Calculated properties

We ran DFT-r2SCAN on Sb3AsN4O4 (P1, #1) and found that its mean distance from As to its 4 nearest neighbours is 1.756 Å.
We ran r2SCAN+D3(BJ) on a Sn dopant on a Nb site (Sn(Nb)) in La3NbO7 (C2221, #20) (1 in 4) and found that its net spin moment of the cell is 0.977 μB and its largest spin moment on one atom is 0.132 μB.
When V2GaC (P63/mmc, #194) is calculated with DFT-r2SCAN, the density of states within about 0.4 eV of the Fermi level is 0.562 states/eV per atom.
We ran DFT-r2SCAN on PtAg (Pmmn, #59) (remark: doubtful) and found that its volume is 16.2 Å³ per atom.
When a (1 0 0)-oriented surface of Pb3SnSe4 (I4/mmm, #139) (9.1 Å film) is calculated with BEEF-vdW, the ionization potential is 4.42 eV.
We ran PET-MAD-S 1.6 (machine-learned potential) on a Sb dopant on a Se site (Sb(Se)) in CuIn2AsSe2 (I-4m2, #119) (1 in 10) and found that its substitution energy is 1.54 eV.
We ran vdW-DF3-opt1 on a (1 0 0)-oriented surface of Sc2Se (Pnma, #62) (14.4 Å film) (remark: doubtful: it includes the strain energy of another functional's geometry) and found that its surface energy is 1.10 J/m².
When a neutral Zn-site vacancy (V(Zn)) (site 2 of 2) in CdZnO2 (R3m, #160) (32-atom cell, from the pure elements) is calculated with DFT-PBEsol, the formation energy is 5.31 eV.
When a (0 0 1)-oriented surface of TiV3 (Cmcm, #63) (8.4 Å film) is calculated with MEAM (force field), the surface energy is 2.54 J/m².
When CoAu5 (P4/mmm, #123) is calculated with DFT-r2SCAN, the lowest optical phonon at the zone centre (negative if imaginary) is 34.82 cm⁻¹.
We ran DFT-r2SCAN on a neutral Cu-site vacancy (V(Cu)) in Cu4Hf3Sn4 (I-42m, #121) (33-atom cell) and found that its mean outward shift of the defect site's first shell of neighbours is -0.071 Å and its largest shift of a host atom is 0.179 Å.
We ran DFT (LDA) on a (0001)-oriented surface of VMo6 (R-3m, #166) (18.8 Å film) (remark: doubtful: it includes the strain energy of another functional's geometry) and found that its surface energy is 3.54 J/m².
When a sheet of In6Ga2TeSe7 (Cm) (2 layers) is calculated with DFT (LDA), the calculated band gap is 0.89 eV.
We ran DFT-r2SCAN on Rb2CdF4 (I4/mmm, #139) and found that its calculated smallest direct gap is 5.655 eV.
We ran r2SCAN+SOC on a neutral Zr-site vacancy (V(Zr)) in Be17Zr2 (R-3m, #166) (38-atom cell) and found that its density of states within about 0.4 eV of the Fermi level is 0.170 states/eV per atom.
When SrMgPd (Pnma) is calculated with DFT (LDA), the density of states within about 0.4 eV of the Fermi level is 0.435 states/eV per atom.
We ran r2SCAN+rVV10 on LiTl2FeF6 (Fm-3m, #225) and found that its largest spin moment on one atom is 4.161 μB.
When a P dopant on an O site (P(O)) in a sheet of HPbOI (16.7% P) is calculated with TASK (remark: doubtful), the net spin moment of the cell is 0.500 μB and the largest spin moment on one atom is 0.144 μB.
We ran PBEsol+SOC on a neutral Np antisite on the Na site (Np(Na)) (site 2 of 3) in Na5NpO6 (C2/m, #12) (36-atom cell) (remark: doubtful: the moment doesn't fit the electron count, so bands are partly filled on this k-mesh) and found that its net spin moment of the cell is 4.937 μB, its largest spin moment on one atom is 1.918 μB and its largest orbital moment on one atom, in size is 1.797 μB.
When CdIn5Ga2As6Sb2 (P1, #1) (close pair) is calculated with MACE-MPA-0 (machine-learned potential), the interaction energy of the pair (negative for attraction) is 0.202 eV.
When a (1 0 0)-oriented surface of Ag2InGaTe4 (I-42m, #121) (9.4 Å film) is calculated with HISS, the calculated band gap is 1.32 eV. As measured, AgGa0.5In0.5Te2 (alloy, I-42d) has a band gap of 1.16 eV (film, 295 K, optical absorption edge).
When a neutral Te-site vacancy (V(Te)) (next to 1 Bi and 5 Sb) in BiSb5Se6Te3 (P1, #1) (30-atom cell, from the pure elements) is calculated with DFT (LDA) (remark: doubtful: it includes the strain energy of another functional's geometry), the formation energy is 1.73 eV.
When a Se dopant on a S site (Se(S)) in Mo4GaTe4S4 (I-4m2, #119) (1 in 8) is calculated with DFT-r2SCAN (remark: doubtful: it includes the strain energy of another functional's geometry), the substitution energy is 0.28 eV.
We ran DFT-PBEsol on a neutral vanadium-site vacancy (v(V)) (next to 1 Cr, 4 Mn and 9 V) in V4CrMn (P4/mmm, #123) (24-atom cell) and found that its density of states within about 0.4 eV of the Fermi level is 1.095 states/eV per atom.